GGA-PBE predicts that ordered Zr0.25Ti0.75Si0.75Ge0.25 (space group #6) has a mean atomic volume of 16.0 Å3/atom. Measurements on unstrained LuIr (Pm-3m) find a volume of 18.50 Å³/atom (diffraction). PET-OMat-S (machine-learned potential) predicts that B2 LuIr (space group Pm-3m) (+0.5% biaxial strain in the (001) plane) has a mean atomic volume of 18.9 Å3/atom. SevenNet-0 (machine-learned potential) predicts that RuNiSi4 (space group #166) (P = 4 GPa) has a mean atomic volume of 13.9 Å3/atom. DFT-LDA predicts that AgBiO2 (space group #12) has a mean atomic volume of 17.3 Å3/atom. DFT-LDA predicts that tin sesquioxide (Sn2O3) (space group #63) has a mean atomic volume of 13.7 Å3/atom. When unstrained CaTiO3 (Pnma) is measured, the volume is 11.18 Å³/atom (diffraction). r²SCAN predicts that cubic calcium titanate (space group #221) (biaxial ε∥ = -1%, (001) plane) has a mean atomic volume of 11.3 Å3/atom. In experiments on BaTiO3 (P63/mmc), the volume is 13.21 Å³/atom (296 K, diffraction). PET-MAD-S 1.6 (machine-learned potential) predicts that hexagonal barium titanate has a mean atomic volume of 13.2 Å3/atom. r²SCAN predicts that Sr2TiSnO6 (space group #225) has a mean atomic volume of 12.7 Å3/atom. CHGNet 0.3.0 (machine-learned potential) predicts that Li2ZnTiH8 (space group #2) (P = 5 GPa) has a mean atomic volume of 7.2 Å3/atom. MACE-MPA-0 (machine-learned potential) gives Pt3IrSi4 (space group #6) (biaxial ε∥ = -3%, (001) plane) a mean atomic volume of 14.6 Å3/atom. GGA-PBE gives ordered Zn2Sn0.5Si0.5O4 (space group #216) a mean atomic volume of 11.1 Å3/atom. GGA-PBEsol gives MnCoNi6 (space group P4/mmm) a mean atomic volume of 10.6 Å3/atom. MACE-MPA-0 (machine-learned potential) predicts that ordered InP0.5As0.5 (space group #160) (+3% uniaxial deformation along [11-20]) has a mean atomic volume of 28.4 Å3/atom. GGA-PBEsol predicts that TaSbS5 (space group #107) has a mean atomic volume of 32.9 Å3/atom. GGA-PBE gives ordered Ga0.5Al0.5N (space group #156) (biaxial ε∥ = -1%, (0001) plane) a mean atomic volume of 11.0 Å3/atom. PET-OMAD-S (machine-learned potential) predicts that Na2TiMoO6 (space group #146) has a mean atomic volume of 11.3 Å3/atom. GGA-PBEsol gives CdZnS2 (space group P-6m2) a mean atomic volume of 21.5 Å3/atom. GFN1-xTB (tight binding) predicts that SnSiGe2 (space group P3m1) (P3m1 order with 33% unlike pairs) has a mean atomic volume of 25.5 Å3/atom. DFT-LDA predicts that AgSbNb2O7 (space group #119) (P = 2.5 GPa) has a mean atomic volume of 13.5 Å3/atom. PET-OMat-S (machine-learned potential) predicts that LiCaP (space group #189) has a mean atomic volume of 19.5 Å3/atom. In experiments on unstrained SiC (P63mc), the volume is 10.34 Å³/atom (diffraction). Tersoff (force field) predicts that wurtzite silicon carbide (biaxial ε∥ = +1%, (0001) plane) has a mean atomic volume of 10.5 Å3/atom. In the lab, WN (P-6m2) shows a volume of 10.23 Å³/atom (diffraction). DFT-LDA predicts that hexagonal tungsten mononitride (space group #187) has a mean atomic volume of 9.9 Å3/atom. Measurements on TiO2 (P42/mnm) at ambient pressure find a volume of 10.40 Å³/atom (diffraction). MACE-MPA-0 (machine-learned potential) gives TiO2 (space group Fd-3m) (at 3 GPa) a mean atomic volume of 24.0 Å3/atom. MACE-MPA-0 (machine-learned potential) predicts that mercury(I) oxide (Hg2O) (space group #224) (P = 2 GPa) has a mean atomic volume of 23.2 Å3/atom. SevenNet-0 (machine-learned potential) gives AgThCuS3 (space group #63) a mean atomic volume of 21.6 Å3/atom. GGA-PBE gives Cu2HgHfS4 (space group I-42m) a mean atomic volume of 21.7 Å3/atom. GGA-PBE predicts that YZrS2 (space group #166) has a mean atomic volume of 19.4 Å3/atom. GGA-PBE predicts that ordered Cs0.5Rb0.5Br (space group #164) has a mean atomic volume of 46.7 Å3/atom. PET-MAD-S 1.6 (machine-learned potential) predicts that Cs2CuYCl6 (space group #225) has a mean atomic volume of 28.1 Å3/atom. PET-OMat-S+D3(BJ) (machine-learned potential) gives Mo3WSe8 (space group Imm2) (+3.6% biaxial strain in the (010) plane) a mean atomic volume of 20.9 Å3/atom. GGA-PBEsol predicts that Ba2TiVS6 (space group #164) has a mean atomic volume of 21.4 Å3/atom. SevenNet-l3i5 (machine-learned potential) gives Pt3NiGe2Si2 (space group #6) (biaxial ε∥ = -4.5%, (001) plane) a mean atomic volume of 14.9 Å3/atom.